First-principles data

According to hybrid DFT (HSE06), Y6MgSi2Se14 (P3) has a calculated smallest direct gap of 2.90 eV, a calculated SOC-corrected band gap of 2.59 eV and a calculated E_g^dir (with SOC) of 2.80 eV.
According to hybrid DFT (HSE06), CaIn2Te4 (I4/m, No. 87) has a calculated smallest direct gap of 2.26 eV, a calculated SOC-corrected band gap of 1.43 eV and a calculated E_g^dir (with SOC) of 2.16 eV.
According to hybrid DFT (HSE06), KTl3U2S6 (C2/m, No. 12) has a calculated smallest direct gap of 1.96 eV.
At the GW (G0W0@r2SCAN) level, brenkite (Ca2(CO3)F2) shows a calculated smallest direct gap of 9.39 eV, a VBM quasiparticle weight Z of 0.81 and a Z_CBM of 0.84.
According to hybrid DFT (HSE06), Pb6CdTeO10 (C2221, No. 20) has a calculated smallest direct gap of 3.24 eV, a calculated SOC-corrected band gap of 2.93 eV and a calculated E_g^dir (with SOC) of 3.12 eV.
According to hybrid DFT (HSE06), C10H10CdCl2N2S2 (C2/c, No. 15) has a calculated smallest direct gap of 3.37 eV and a calculated SOC-corrected band gap of 3.30 eV.
According to r2SCAN+rVV10, C18H34B2FeN2 (P-1, No. 2) has a calculated smallest direct gap of 3.10 eV.
According to hybrid DFT (HSE06), AgScSnSeS2 (Cmcm) has a calculated smallest direct gap of 2.10 eV, a calculated SOC-corrected band gap of 1.32 eV and a calculated E_g^dir (with SOC) of 2.06 eV.
According to r2SCAN+U, CrNbO4 (I-4m2, No. 119) has a calculated smallest direct gap of 1.15 eV. Experiment gives CrNbO4 (alloy, P42/mnm) a band gap of 2.39 eV (UV-vis diffuse reflectance).
According to hybrid DFT (HSE06), C14H18N12O8Zn (P-1) has a calculated smallest direct gap of 4.11 eV and a calculated SOC-corrected band gap of 4.08 eV.
According to hybrid DFT (HSE06), CsAgPu2S4 (Cmcm) has a calculated smallest direct gap of 1.56 eV.
According to hybrid DFT (HSE06), Al4CO4 (Cmc21, No. 36) has a calculated smallest direct gap of 5.31 eV and a calculated SOC-corrected band gap of 5.18 eV.
According to hybrid DFT (HSE06), Ra3Y2MoO9 (P-3m1, No. 164) has a calculated smallest direct gap of 3.33 eV, a calculated SOC-corrected band gap of 3.19 eV and a calculated E_g^dir (with SOC) of 3.24 eV.
At the hybrid DFT (HSE06) level, CH3N5 (P212121, No. 19) shows a calculated smallest direct gap of 5.00 eV and a calculated SOC-corrected band gap of 4.94 eV.
At the hybrid DFT (HSE06) level, C6H10N2Na2O10S2Zn (P21/c, No. 14) shows a calculated smallest direct gap of 6.16 eV and a calculated SOC-corrected band gap of 6.16 eV.
At the hybrid DFT (HSE06) level, C14H12BrNO4 (C2, No. 5) shows a calculated smallest direct gap of 4.58 eV and a calculated SOC-corrected band gap of 4.58 eV.
At the GW (G0W0@r2SCAN) level, ScSbSe3 (P21/m, No. 11) shows a calculated smallest direct gap of 1.79 eV, a VBM quasiparticle weight Z of 0.77, a Z_CBM of 0.75, a calculated SOC-corrected band gap of 1.41 eV and a calculated E_g^dir (with SOC) of 1.77 eV.
At the GW (G0W0@r2SCAN) level, Fe2B2O5 (P-1, No. 2) shows a calculated smallest direct gap of 2.90 eV, a calculated SOC-corrected band gap of 2.90 eV, a VBM quasiparticle weight Z of 0.64 and a Z_CBM of 0.66. Experimentally, Fe2B2O5 (P-1) has a band gap of 3.6 eV (absorption edge from diffuse reflectance).
At the hybrid DFT (HSE06) level, Cs2SnBr2Cl2 (I4/mmm) shows a calculated smallest direct gap of 2.00 eV, a calculated SOC-corrected band gap of 1.82 eV and a calculated E_g^dir (with SOC) of 1.82 eV.
At the hybrid DFT (HSE06) level, C10H24AlNO (P-1, No. 2) shows a calculated smallest direct gap of 5.54 eV and a calculated SOC-corrected band gap of 5.49 eV.
According to r2SCAN+rVV10, Rb2Ag2ThS4 (C2/m, No. 12) has a calculated smallest direct gap of 1.85 eV and a calculated SOC-corrected band gap of 1.84 eV.
At the r2SCAN+rVV10 level, SrSbS3 (C2/m, No. 12) shows a calculated smallest direct gap of 0.81 eV and a calculated SOC-corrected band gap of 0.68 eV.
At the hybrid DFT (HSE06) level, LuMnPO (Pmc21, No. 26) shows a calculated smallest direct gap of 0.43 eV.
At the r2SCAN+rVV10 level, Sr3As2 (P-3m1, No. 164) shows a calculated smallest direct gap of 1.28 eV.